First-principles data

Task: estimate the MEAM (force field) result for α′-CoFe.
Answer: volume 11.7 Å³ per atom
In experiments on CoFe (Pm-3m), the volume is 11.66 Å³/atom (diffraction).

Q: What does CHGNet 0.3.0 (machine-learned potential) give for Ba2La2ZnW2O12 [R-3]?
A: The volume is 14.2 Å³ per atom.

Q: What does rev-vdW-DF2 give for V2SnS4Se2 [P3m1]?
A: The volume is 19.3 Å³ per atom.

Task: estimate the vdW-DF3-opt1 result for Cd4Mg3S2Se5 [R3m].
Answer: volume 20.9 Å³ per atom

Task: estimate the MACE-MPA-0 (machine-learned potential) result for B19 TiAu [Pmma] (at 7.5 GPa).
Answer: volume 16.2 Å³ per atom
In experiments on TiAu (Pm-3m) at ambient pressure, the volume is 17.23 Å³/atom (diffraction).

Task: estimate the r2SCAN meta-GGA result for Sc2IrNi2Pt [P1].
Answer: volume 15.1 Å³ per atom

Task: estimate the DFT (PBEsol) result for ZnIn4P4O [R3m].
Answer: volume 23.0 Å³ per atom

Task: estimate the SevenNet-l3i5+D3(BJ) (machine-learned potential) result for geikielite (magnesium titanium trioxide) (-4.5% strain applied along the [0001] axis).
Answer: volume 10.0 Å³ per atom
Experimentally, unstrained MgTiO3 (R-3) has a volume of 10.26 Å³/atom (diffraction).

Q: What does MACE-MPA-0 (machine-learned potential) give for neptunium disilicide [C2/c] (+1.2% strain applied along the [010] axis)?
A: The volume is 18.4 Å³ per atom.

Task: estimate the DFT (PBEsol) result for Mn3Co4Ga [P4/mmm].
Answer: volume 11.1 Å³ per atom

Task: estimate the mBEEF result for BaPb3O4 [Cmmm].
Answer: volume 18.8 Å³ per atom

Task: estimate the DFT (PBEsol) result for Ag7Ge [Fm-3m] ((001)-plane biaxial strain: -0.5%).
Answer: volume 16.6 Å³ per atom

Q: What does MACE-MPA-0 (machine-learned potential) give for UPd5Al2 [I4/mmm] (+1.5% biaxial strain in the (110) plane)?
A: The volume is 16.2 Å³ per atom.

Q: What does r²SCAN-L give for Zr3Au2In [P4/mmm] (-1% uniaxial strain along [001])?
A: The volume is 20.5 Å³ per atom.

Task: estimate the DFT (PBEsol) result for PrAg2In [Fm-3m] (remark: not the ground state).
Answer: volume 21.6 Å³ per atom
Experiment gives it a volume of 22.13 Å³/atom (diffraction).

Q: What does DFT (PBEsol) give for NbCoGe [Pnma] (+0.75% strain applied along the [001] axis)?
A: The volume is 13.8 Å³ per atom.

Task: estimate the r2SCAN meta-GGA result for TiNi2Si6 [P-3m1].
Answer: volume 14.1 Å³ per atom

Task: estimate the mBEEF result for Pd8Ge [I4/mmm].
Answer: volume 14.6 Å³ per atom

Task: estimate the r2SCAN meta-GGA result for ZrNbCN [Pmma].
Answer: volume 11.7 Å³ per atom

Q: What does r2SCAN meta-GGA give for Mg2Zn5S7 [R3m]?
A: The volume is 20.4 Å³ per atom.

Q: What does PET-OMat-S (machine-learned potential) give for Mo2Ir3Co3 [Pm] (+1% uniaxial strain along [100])?
A: The volume is 13.3 Å³ per atom.

Q: What does OFR2 give for ordered Ni3Si0.5Ge0.5 [P4/mmm]?
A: The volume is 10.6 Å³ per atom.

Task: estimate the DFT (PBEsol) result for WV3P4 [Pm].
Answer: volume 13.3 Å³ per atom

Task: estimate the r2SCAN meta-GGA result for LaYZn2Ga2 [P-3m1].
Answer: volume 21.6 Å³ per atom